DFT results

Formula & Symmetry & System & experimental value & Method & Remark & Calculated energy gap [eV] \\
\hline
RuFeIrSi & F-43m & - & - & DFT-HSE06 & - & 0.00 \\
scheelite LuLF (001) surface & - & thickness t = 10.5 Å & bulk LiLuF4 (scheelite, I41/a): band gap = 10.4 eV (single crystal) & DFT-PBEsol & - & 6.64 \\
GaSiP & Cm & - & - & DFT-HSE06 & - & 1.65 \\
Y2CoAg (110) surface & P4/mmm & thickness t = 7.1 Å & - & DFT-HSE06 & - & 0.00 \\
CdHgZn8S2Te8 & Cm & - & - & DFT-HSE06 & - & 0.92 \\
MgZn2S3 (100) surface & Cmc21 & thickness t = 17.4 Å & - & HISS & - & 4.47 \\
RbSrSb & P4/nmm & - & - & DD-RSH-CAM & - & 2.13 \\
Y2Sc2CSb2 & I4/mmm & (100) surface, 11.1 Å film & - & DFT-PBEsol & - & 0.00 \\
MgZn5STe5 & Pm & - & - & B1WC & - & 1.89 \\
Ba3SiO & Pnma & - & band gap = 0.62 eV (orthorhombic inverse perovskite, ceramic, 300 K, diffuse reflectance) & HISS & - & 0.80 \\
tin monotelluride & Pnma & - & SnTe (NaCl type, Fm-3m): band gap = 0.18 eV (300 K) & DFT-HSE06 & - & 0.31 \\
CdNiF4 & Cmmm & (100) surface, 10.4 Å film & - & N12-SX & - & 4.17 \\
RuPtNi3Al5 & P4mm & (110) surface, 4.2 Å film & - & DFT-r2SCAN & - & 0.00 \\
HfZr2S6 (11-20) surface & P-3m1 & thickness t = 7.0 Å & - & DFT-HSE06 & doubtful: the cells may differ in a second way, such as a distortion that only some of them made, so their differences needn't come from the stated change & 1.85 \\
MoZnInF6 (11-20) surface & P312 & thickness t = 5.5 Å & - & DFT (LDA) & - & 0.93 \\
Ca6HfSe2S6 & Fm-3m & - & - & DFT-HSE06 & - & 3.27 \\